Calculated properties

PET-OMat-S (machine-learned potential) predicts that tetragonal zinc(II) oxide (space group No. 136) has a stiffness matrix element C44 of 33.67 GPa, an isotropic Poisson ratio (VRH) of 0.367, a longitudinal sound speed in the polycrystalline material of 5.659 km s⁻¹, a transverse sound velocity vt of the polycrystalline aggregate of 2.593 km s⁻¹ and a Debye temperature ΘD from the average sound velocity of 370.2 K. Experiment gives ZnO (P63mc) a longitudinal speed of sound of 6.33 km/s and a Debye temperature of 416 K. Experiment gives ZnO (wurtzite, P63mc) a Poisson's ratio of 0.353 (single crystal, average computed from measured stiffnesses). Experiment gives ZnO (zincite, P63mc) a transverse speed of sound of 2.803 km/s (polycrystal, 298 K, 99% dense, ultrasonic interferometry).

PBE+D3 gives stannite-type CZGSe a stiffness matrix element C44 of 35.22 GPa, an isotropic Poisson ratio (VRH) of 0.349, a longitudinal sound speed in the polycrystalline material of 4.268 km s⁻¹, a transverse sound velocity vt of the polycrystalline aggregate of 2.053 km s⁻¹ and a Debye temperature ΘD from the average sound velocity of 244.8 K. In the lab, Cu2ZnGeSe4 (I-42m) shows a Debye temperature of 260 K (polycrystal, from elastic constants, from ultrasonic pulse-echo speeds of sound).